| formula | symmetry | method | result | measured |
|---|---|---|---|---|
| monoclinic TiTeSe | P2₁/m, no. 11 | r²SCAN+rVV10 | ε′(633 nm) 3.0; imaginary dielectric function ε_2(633 nm) 7.5 | - |
| trigonal lithium thallium titanium fluoride LiTlTiF₆ | P312, no. 149 | r²SCAN shifted to the HSE06 gap | long-wavelength index of refraction 1.61; high-frequency dielectric constant ε_∞ 2.60; n at 589 nm 1.64; long-wavelength refractive-index anisotropy 0.017; Δn at 589 nm 0.020; Abbe's number 34 | - |
| krutaite (CuSe₂) | - | r²SCAN | ε_2^inter(0.5 eV) 37; ε_2^inter(0.75 eV) 21; ε_2^inter(1 eV) 11; ε_2^inter(1.25 eV) 6.9; ε_2^inter(1.5 eV) 4.5; ε_2^inter(2 eV) 4.3 | - |
| La2Au4SnBi | P-3m1 | r²SCAN | PDOS(E_F) of bismuth 6p orbitals per eV per atom of Bi 0.43 | - |
| tetragonal intermetallic Sc₂PtAl₈ | P4/mmm, no. 123 | r²SCAN | mean interband ε″ (800–2500 nm) 24 | - |
| tetragonal intermetallic Hf₃Fe₂Au | P4/mmm, no. 123 | r²SCAN | ħω_p 3.98 eV; rms electron group velocity at E_F 4.49 ×10⁵ m/s; ρ·λ 15.3 ×10⁻¹⁶ Ω m²; smallest principal plasma frequency 1.59 eV; maximum plasma frequency 4.75 eV; ρ × λ (best axis) 10.9 ×10⁻¹⁶ Ω m² | - |
| tetragonal rubidium plutonium tantalum oxide Rb₂PuTa₂O₇ | I4/mmm, no. 139 | r²SCAN+U | reflectivity for light of wavelength 450 nm 10 %; reflectivity for light of wavelength 550 nm 9 %; reflectivity for light of wavelength 633 nm 7 %; reflectivity for light of wavelength 650 nm 7 % | - |
| Ba3AlSn2O9 | P-3m1 | r²SCAN | V_zz(Al) 0.09 ×10²¹ V/m²; electric field gradient asymmetry η at the aluminum nucleus 0.00; magnitude of the Al quadrupole coupling constant 0.321 MHz; maximum aluminum nuclear quadrupole resonance (NQR) frequency 0.096 MHz; V_zz(Sn) -0.31 ×10²¹ V/m²; electric field gradient asymmetry η at the tin nucleus 0.00 | - |
| trigonal iron molybdenum chloride FeMoCl₆ | P3̄1c, no. 163 | r²SCAN+U+rVV10 | mean net atomic charge of Fe from Bader analysis 1.67 e; mean net atomic charge of Mo from Bader analysis 1.75 e; mean net atomic charge of Cl from Bader analysis -0.57 e | - |
| orthorhombic calcium copper zinc silicide Ca₃Cu₂Zn₂Si₄ | Immm, no. 71 | r²SCAN | mean Bader basin volume V_Bader of Ca 13.7 Å^3; mean Bader basin volume V_Bader of Cu 15.2 Å^3; mean Bader basin volume V_Bader of Zn 20.8 Å^3; mean Bader basin volume V_Bader of Si 23.2 Å^3 | - |
| Pt3Al2 | P-3m1 | r²SCAN | N(E_F) 0.60 per eV per atom | - |
| monoclinic lanthanum magnesium hafnium oxide La₈MgHf₄O₂₀ | Pm, no. 6 | r²SCAN shifted to the HSE06 gap | long-wavelength index of refraction 2.16; high-frequency dielectric constant ε_∞ 4.68; n at 589 nm 2.12; long-wavelength refractive-index anisotropy 0.192; Δn at 589 nm 0.582; direct absorption edge (α = 1 μm⁻¹) 1.51 eV | - |
| orthorhombic RbAsBr₄ | Cmcm, no. 63 | r²SCAN+rVV10 shifted to the HSE06 gap | refractive index along the a axis at 589 nm 2.48; b-axis refractive index at 589 nm 2.41; refractive index at 589 nm for light polarized along c 2.41 | - |
| HgBr | I4/mmm | r²SCAN+rVV10 shifted to the HSE06 gap | n_⊥c (λ = 589 nm) 2.27; refractive index at 589 nm for light polarized along c 3.13 | refractive index = 2.03 (at 10600 nm, in the basal plane), refractive index = 2.7 (at 10600 nm, along c) |
| monoclinic La₄SBr₅ | C2/m, no. 12 | r²SCAN+rVV10 | unscreened Drude plasma energy 1.72 eV; smallest principal Drude plasma energy ħω_p 0.42 eV; lowest plasmon frequency 10.09 eV; Q_LSP (−ε′/ε″) at 633 nm 0.19; solar-weighted absorptance of an optically thick sample 60 %; luminous transmittance of a 10 nm thick film 64 % | - |
| orthorhombic strontium calcium tin nitride Sr₃Ca₄Sn₃N₂ | Cmmm, no. 65 | r²SCAN | shear modulus G 36.8 GPa; Young modulus 87.5 GPa; Poisson coefficient 0.19; ρ 4.27 g/cc; modulus of hydrostatic compression 46.5 GPa; universal anisotropic index 0.17 | - |